When cubic Li2IrGa (F-43m) is calculated with PBE, the volume per atom is 13.4 Å³/atom. Experimentally, Li2IrGa (Fm-3m) has a volume of 13.77 Å³/atom (diffraction). When monoclinic HfZrO4 (P21/c) is calculated with MACE-MPA-0 (machine-learned potential), the volume per atom is 13.0 Å³/atom. When VWN2 (Pmn21) (+1.5% biaxial strain in the (001) plane) is calculated with PBEsol, the volume per atom is 11.3 Å³/atom. We ran LDA on tetragonal Hf4TiN5 (I4/mmm) and found that its volume per atom is 10.8 Å³/atom. We ran SevenNet-l3i5 (machine-learned potential) on monoclinic SnGe13 (Cm) (-3% biaxial strain in the (010) plane) and found that its volume per atom is 23.8 Å³/atom. We ran PBEsol on pyrite-type MgTe2 (+3% biaxial strain in the (111) plane) and found that its volume per atom is 29.6 Å³/atom. When unstrained MgTe2 (Pa-3) is measured, the volume is 28.89 Å³/atom (diffraction). When CuAu-ordered GaAlN2 is calculated with PET-MAD-S 1.6 (machine-learned potential), the volume per atom is 10.9 Å³/atom. We ran PBEsol on monoclinic CdZn2SSe2 (Cm) (+1% uniaxial strain along [100]) and found that its volume per atom is 23.5 Å³/atom. We ran rigid-ion Morse (force field) on orthorhombic Ba2TiSnO6 (Pmm2) (at 9 GPa) (remark: doubtful) and found that its volume per atom is 12.8 Å³/atom. When rhombohedral In3GaSe6 (R3) is calculated with PBE+D3(BJ), the volume per atom is 24.7 Å³/atom. When trigonal Ga2AlNAs2 (P3m1) is calculated with PBE, the volume per atom is 19.4 Å³/atom. We ran MACE-MPA-0 (machine-learned potential) on inverse perovskite Sc3AlN and found that its volume per atom is 17.1 Å³/atom. When monoclinic PtCo3Ge2Si2 (Pm) (at 12 GPa) is calculated with PBEsol, the volume per atom is 12.2 Å³/atom. When ZrSi5N8 (I-4) (-0.8% uniaxial strain along [100]) is calculated with PET-OMAD-S (machine-learned potential), the volume per atom is 10.5 Å³/atom. We ran PET-OMat-S (machine-learned potential) on cubic LiI (Fm-3m) (at 2 GPa) and found that its volume per atom is 25.0 Å³/atom. Experiment gives LiI (Fm-3m) at ambient pressure a volume of 27.00 Å³/atom (diffraction). We ran r2SCAN on trigonal HfGeSi2O8 (P3m1) and found that its volume per atom is 20.7 Å³/atom. When SnNb2CGe2 (I-4m2) is calculated with r2SCAN, the volume per atom is 20.5 Å³/atom. We ran PBE on monoclinic InGa3O6 (Cm) (+1% biaxial strain in the (001) plane) and found that its volume per atom is 12.1 Å³/atom. We ran PET-OMat-S (machine-learned potential) on AuLiI2 (R3m) and found that its volume per atom is 34.0 Å³/atom. We ran r2SCAN on orthorhombic FeB2 (Pnma) and found that its volume per atom is 7.1 Å³/atom. In the lab, FeB2 (P6/mmm) shows a volume of 8.12 Å³/atom (diffraction). We ran r2SCAN on CdPb2SeTe2 (P3m1) and found that its volume per atom is 40.2 Å³/atom. When ZrSSe (P3m1) (+2.4% uniaxial strain along [11-20]) is calculated with PBE+D3(BJ), the volume per atom is 23.4 Å³/atom. We ran SevenNet-0 (machine-learned potential) on orthorhombic SnSiO4 (Cmmm) (+2% biaxial strain in the (001) plane) and found that its volume per atom is 10.5 Å³/atom. When LiNbNCl (P-6m2) (+1.6% biaxial strain in the (0001) plane) is calculated with r2SCAN+D3(BJ), the volume per atom is 13.3 Å³/atom.